MoTaW2 (P4mm, #99) | DFT (PBEsol) | bulk modulus 284 GPa
rock-salt TiC (Fm-3m), +2.4% biaxial strain in the (001) plane | GFN1-xTB (tight binding) | energy relative to the unstrained cell 16.55 meV/atom | mean in-plane stress, positive in tension 10.55 GPa
rutile SnO2, (001) plane strained biaxially by -2% | revTPSS | energy relative to the unstrained cell 10.79 meV/atom | mean in-plane stress, positive in tension -6.073 GPa
hcp Zn (P63/mmc) | DFT (PBEsol) | resistivity at 300 K 5.4 μΩ cm [observed: resistivity 5.9 μΩ cm (polycrystal, 293 K, handbook value)]
K2Te (Fm-3m), +1% biaxial strain in the (001) plane | DFT-LDA | mean electron effective mass 0.28 electron masses
zinc-blende ZnS, P = 3 GPa | WC | mean electron effective mass 0.17 electron masses [observed: ZnS (zincblende, F-43m) at ambient pressure: electron mass 0.34 m_e (average mass at zone centre)]
Sr (Fm-3m) | SevenNet-l3i5 (machine-learned potential) | bulk modulus 10 GPa [observed: bulk modulus 11.6 GPa (300 K)]
rock-salt SnTe (Fm-3m) | DFT (PBEsol) | longitudinal speed of sound in a polycrystal 3.668 km/s | transverse speed of sound in a polycrystal 2.154 km/s | elastic Debye temperature 226.1 K [observed: longitudinal speed of sound 3005 m/s, transverse speed of sound 1750 m/s (ultrasonic pulse echo), Debye temperature 184 K (from elastic constants, ultrasonic pulse echo)]